Calculated properties

| Crystal | Symmetry | Theory | Remark | Result | lab value |
|---|---|---|---|---|---|
| SrCr<sub>2</sub>O<sub>4</sub> | Fd-3m | r2SCAN+U | - | calculated band gap 2.68 eV | - |
| CrSF | Pmmn | r2SCAN+rVV10 | the magnetic order is undecided | largest atomic moment 2.51 μB; magnetisation 0.00 T; lead of parallel spins over the best other order 0.0 meV per magnetic atom | - |
| MgZr<sub>2</sub>Zn<sub>6</sub> | P6/mmm | PBE | - | net magnetic moment 0.00 μB per atom | - |
| La<sub>2</sub>PdH<sub>4</sub>O<sub>2</sub> | Cmce | r2SCAN | - | net magnetic moment 0.00 μB per atom | - |
| Ca2YNbO6 | R-3 | r2SCANh | - | calculated least direct gap 5.32 eV; density 4.35 g/cm³; energy above competing phases 36 meV/atom | - |
| NaCuFe<sub>2</sub>S<sub>4</sub> | Pc | r2SCAN | - | energy above competing phases 21 meV/atom | - |
| Li5MgSnBi | No. 160 | PBE | - | volume 19.4 Å³ per atom | - |
| Tl2PbZrSe4 | C2/c | HSE06 | - | calculated least direct gap 1.81 eV | - |
| CaCuAsF | P4/nmm | r2SCAN | - | volume 16.3 Å³ per atom | - |
| UOTe | P4/nmm | r2SCAN+rVV10 | - | volume 20.2 Å³ per atom | volume 20.12 Å³/atom (diffraction) |
| RbCuS | Pnma | PBE | - | volume 34.2 Å³ per atom | - |
| SrCo<sub>2</sub>BeSi | P4/nmm | r2SCAN | - | net magnetic moment 0.00 μB per atom | - |
| TiNbTc | Pnma | r2SCAN | - | volume 16.1 Å³ per atom | - |
| BaMnZnP<sub>2</sub> | I-4m2 | r2SCAN | - | density 4.98 g/cm³; energy above competing phases 17 meV/atom; cohesive energy 3.63 eV/atom | - |
| FeRuO4 | Cmmm | r2SCAN+U | - | bulk modulus 202 GPa | - |
| BaAgAs | P63/mmc | HSEsol | - | calculated least direct gap 0.67 eV; density 6.60 g/cm³; energy above competing phases -100 meV/atom | - |
| Na<sub>5</sub>Ni<sub>3</sub>F<sub>18</sub> | C2 | HSE06 | - | calculated least direct gap 2.54 eV; density 2.93 g/cm³ | - |
| Zn<sub>2</sub>Mo<sub>3</sub>O<sub>8</sub> | P3m1 | HSE06 | - | calculated band gap 2.94 eV | Zn2Mo3O8 (polar hexagonal A2Mo3O8 (kamiokite type), P63mc): band gap 1.75 eV (single crystal, optical transmittance) |
| ThCuGa | P6<sub>3</sub>mc | r2SCAN | - | net magnetic moment 0.00 μB per atom | - |
| Ba<sub>2</sub>EuCu<sub>3</sub>O<sub>7</sub> | Pmmm | r2SCAN | - | net magnetic moment 0.00 μB per atom | - |
| AgBr | P4<sub>2</sub>/mmc | HSE06 | - | volume 31.2 Å³ per atom | AgBr (Fm-3m): volume 24.04 Å³/atom (diffraction) |
| La<sub>3</sub>ZrSb<sub>5</sub> | P6<sub>3</sub>/mcm | PBEsol, harmonic | - | lowest optical phonon at Γ (negative if imaginary) by PBEsol 40 cm⁻¹; highest phonon at Γ without the LO shift by PBEsol 223 cm⁻¹; lowest phonon among the waves that double the cell (negative if imaginary) by PBEsol 40 cm⁻¹; most imaginary phonon (negative, or 0 if there is none) by PBEsol 0 cm⁻¹; top of the phonon spectrum by PBEsol 223 cm⁻¹; mean phonon frequency by PBEsol 113 cm⁻¹ | - |
| CeMo<sub>4</sub>O<sub>13</sub> | Cmm2 | r2SCAN | the magnetic order is undecided | largest atomic moment 0.88 μB; magnetisation 0.00 T; size of the spin polarisation at Fermi level 0.0 % | - |
| GdLuSeS | R3m | r2SCAN | - | largest atomic moment 7.04 μB; magnetisation 0.00 T; size of the spin polarisation at Fermi level 0.0 %; lead of parallel spins over the best other order -17 meV per magnetic atom | - |
| Rb<sub>2</sub>Fe<sub>2</sub>O<sub>5</sub> | P4/nmm | r2SCAN+U | - | formation energy -1.35 eV per atom | - |
| YFeN<sub>2</sub> | I-42d | r2SCAN+rVV10 | - | density 5.50 g/cm³; energy above competing phases 220 meV/atom; cohesive energy 5.60 eV/atom | - |
| Ag2MgF4 | Pbam | PBE | - | volume 14.1 Å³ per atom | - |
| AgCrZrSe4 | Imma | r2SCAN | - | density 5.66 g/cm³; energy above competing phases 14 meV/atom; cohesive energy 4.16 eV/atom | - |
| BiCrO3 | P1 | the learned potential PET-OMATPES, at its own relaxed structure and not DFT's | - | volume in a learned potential, at its own relaxed structure 15.22 Å³ per atom; formation energy in a learned potential, at its own relaxed structures -1.664 eV per atom; energy above rivals in a learned potential, at its own relaxed structures 226 meV per atom | BiCrO3 (C2/c): volume 11.79 Å³/atom (130 K, diffraction) |
| CrMn | P4/nmm | r2SCAN | - | density 6.28 g/cm³; cohesive energy 3.33 eV/atom; states at Fermi level 0.523 per eV per atom | - |
| La<sub>3</sub>(CN<sub>2</sub>)<sub>4</sub>I | P2<sub>1</sub>/m | r2SCAN+rVV10 | - | formation energy -1.00 eV per atom | - |
| Li3PrSb2 | No. 164 | r2SCAN+rVV10 | - | formation energy -0.99 eV per atom | - |